First-principles data

DFT-PBE predicts that Hf1 Mg2 O6 Sn1 [R3, no. 146] has a Hill shear modulus of 88.48 GPa, a Young's modulus (Voigt–Reuss–Hill average) of 223.5 GPa, a C<sub>11</sub> of 284.0 GPa, a C<sub>12</sub> of 110.8 GPa and a C<sub>13</sub> of 93.17 GPa.
Measurements on unstrained CdGa2O4 (Fd-3m) find a band gap of 3.5 eV (powder, diffuse reflectance). PBE+D3(BJ) gives spinel CdGa2O4 [Fd-3m] (-1% biaxial strain in the (001) plane) a theoretical E<sub>g</sub> (direct) of 1.917 eV.
PBE+D3(BJ) predicts that W2S3Se [P-6m2] (P-6m2 order with 15% unlike pairs) has a configurational energy (P3m1 ordering taken as zero) of 2.023 meV atom⁻¹.
DFT-r2SCAN gives Ge1 O6 Si2 [C2, no. 5] (+1% biaxial strain in the (001) plane) a distance from Si to its farthest first-shell neighbor of 1.624 Å and an out-of-plane strain normal to (001) of -0.367 %.